[HSE] Ba3WO6 (barium tungsten oxide) [Fm-3m], at 15 GPa: average volume per atom = 15 Å3/atom
[r²SCAN] Ta3Co2Cu [P4/mmm]: average volume per atom = 14 Å3/atom
[GGA-PBEsol] wurtzite AlN [P63mc]: average volume per atom = 11 Å3/atom [observed: volume 10.43 Å³/atom (diffraction)]
[MACE-MPA-0 (machine-learned potential)] GaAs (gallium arsenide) [P6_3/mmc]: average volume per atom = 20 Å3/atom [observed: GaAs (F-43m): volume 22.59 Å³/atom (diffraction)]
[AM05] TiFeCoIn intermetallic [F-43m]: average volume per atom = 13 Å3/atom
[HSE] ordered Cs2PdTe1.5Se0.5 [C2/m], Cm ordered phase, 0% dissimilar pairs: average volume per atom = 37 Å3/atom
[GGA-PBEsol] Rb2K2AgAuP2 [Pm]: average volume per atom = 29 Å3/atom
[r2SCAN+D3(BJ)] Nb3VSe10 [Pm], +2% biaxial strain in the (001) plane: average volume per atom = 26 Å3/atom